[WC] Cu2AlGaO4 (P-3m1), -1.6% (10-10) biaxial strain: computed band gap Eg = 1.3 eV [lab value: unstrained CuAl0.5Ga0.5O2 (alloy, R-3m): band gap = 2.84 eV (optical absorption)]
[PBEsol] BeCd2ZnSe4 (Pm), +1.5% (100) biaxial strain: computed band gap Eg = 0.9 eV
[PBEsol] ordered Sc0.6Al0.4N (R-3m): computed band gap Eg = 0.3 eV
[HSEsol] Ba2RuNbO6 (P4/mmm), P = 7.5 GPa: computed band gap Eg = 0.0 eV